r2SCAN+D3(BJ)-ATM predicts that CsBi2F7 (Cmmm, #65) (P = 7.5 GPa) has a lowest optical phonon at the zone centre (negative if imaginary) of -136.7 cm⁻¹, a mean electronic relative permittivity of 2.859 and a long-wavelength refractive index (mean over directions) of 1.691.
Stillinger-Weber (force field) gives ordered CdSe0.8Te0.2 (R3m, #160) a lowest optical phonon at the zone centre (negative if imaginary) of 36.94 cm⁻¹.
PET-OMAD-S (machine-learned potential) gives Pd2Cu2InSn (I4mm, #107) ((110) plane strained biaxially by -0.8%) a lowest optical phonon at the zone centre (negative if imaginary) of 55.54 cm⁻¹.
MEAM (force field) gives CoPd3 (P4/mmm, #123) a lowest optical phonon at the zone centre (negative if imaginary) of 105.6 cm⁻¹.
DFT (PBEsol) predicts that MgHg2Zn2S5 (Imm2, #44) has a lowest optical phonon at the zone centre (negative if imaginary) of 18.67 cm⁻¹.
r2SCAN meta-GGA predicts that GaAlNSb (Pmc2_1, #26) has a lowest optical phonon at the zone centre (negative if imaginary) of 55.25 cm⁻¹.
DFT-LDA predicts that ZrS3 (zirconium trisulphide) (P2_1/m, #11) (under uniaxial strain of -2% in the [100] direction) has a lowest optical phonon at the zone centre (negative if imaginary) of 63.82 cm⁻¹.
DFT (PBEsol) gives Zn2ScPd3 (P4/mmm, #123) a lowest optical phonon at the zone centre (negative if imaginary) of 90.73 cm⁻¹.
r2SCAN meta-GGA predicts that Hf2MoSiC4 (P3m1, #156) (under uniaxial strain of +2.25% in the [1-100] direction) has a lowest optical phonon at the zone centre (negative if imaginary) of 36.91 cm⁻¹.
vdW-DF2 predicts that YTi2N3 (P-3m1, #164) has a lowest optical phonon at the zone centre (negative if imaginary) of 142.5 cm⁻¹.
MACE-MPA-0 (machine-learned potential) gives Sr3PdAs4 (Immm, #71) ((001) plane strained biaxially by +1.2%) a lowest optical phonon at the zone centre (negative if imaginary) of 57.84 cm⁻¹.
r2SCAN meta-GGA predicts that Ni3InSn2 (P6/mmm, #191) ((0001) plane strained biaxially by -1.5%) has a lowest optical phonon at the zone centre (negative if imaginary) of 84.01 cm⁻¹.
MACE-MPA-0 (machine-learned potential) gives ZnMnF6 (R-3, #148) (at the lattice parameters of ZnIrF6) a lowest optical phonon at the zone centre (negative if imaginary) of 81.70 cm⁻¹.
MACE-MPA-0 (machine-learned potential) gives Rh5Ni (P4/mmm, #123) (under uniaxial strain of +2% in the [001] direction) a lowest optical phonon at the zone centre (negative if imaginary) of 90.01 cm⁻¹.
DFT (PBEsol) predicts that In5N4P (R3m, #160) (P = 5 GPa) has a lowest optical phonon at the zone centre (negative if imaginary) of 31.20 cm⁻¹.
r2SCAN meta-GGA gives CaNiC (P4_2/mmc, #131) a lowest optical phonon at the zone centre (negative if imaginary) of 76.42 cm⁻¹.
DFT (PBEsol) gives Mg2ZnPb3Se3Te3 (P31m) a lowest optical phonon at the zone centre (negative if imaginary) of 39.89 cm⁻¹.
r2SCAN meta-GGA gives Ruddlesden-Popper dibarium stannate a lowest optical phonon at the zone centre (negative if imaginary) of 90.73 cm⁻¹, a mean lattice thermal conductivity at 300 K of 6.207 W/(m K), a lattice thermal conductivity along the c axis at 300 K of 4.939 W/(m K) and a mean lattice thermal conductivity at 300 K with a single isotope of each element of 6.239 W/(m K).
SevenNet-0 (machine-learned potential) gives ordered Sn0.25Si0.375Ge0.375 (Pm, #6) (+2% axial strain along [001] at fixed cross-section) a lowest optical phonon at the zone centre (negative if imaginary) of 50.08 cm⁻¹.
PET-OMat-S (machine-learned potential) predicts that CaZn2Se3 (P3m1, #156) has a lowest optical phonon at the zone centre (negative if imaginary) of 24.74 cm⁻¹.
rVV10 gives BeS (beryllium monosulfide) (P-3m1, #164) ((0001) biaxial strain, ε_∥ = -3%, ε_⊥ = 0) a lowest optical phonon at the zone centre (negative if imaginary) of 163.8 cm⁻¹.
vdW-DF2 gives NiSi2 (Fm-3m) a lowest optical phonon at the zone centre (negative if imaginary) of 258.6 cm⁻¹.
r2SCAN+rVV10 predicts that 2H-tungsten(IV) selenide has a lowest optical phonon at the zone centre (negative if imaginary) of 21.81 cm⁻¹, a mean lattice thermal conductivity at 300 K of 40.29 W/(m K), a lattice thermal conductivity across the c axis at 300 K of 59.18 W/(m K), a lattice thermal conductivity along the c axis at 300 K of 2.515 W/(m K) and a mean lattice thermal conductivity at 300 K with a single isotope of each element of 43.32 W/(m K). In experiments on it, the thermal conductivity is 40 W/(m K) (in the basal plane, 295 K, time-domain thermoreflectance) and the thermal conductivity is 2.2 W/(m K) (along c, 295 K, time-domain thermoreflectance).
DFT (PBEsol) gives Pt3Cu2 (P-3m1, #164) a lowest optical phonon at the zone centre (negative if imaginary) of 38.66 cm⁻¹.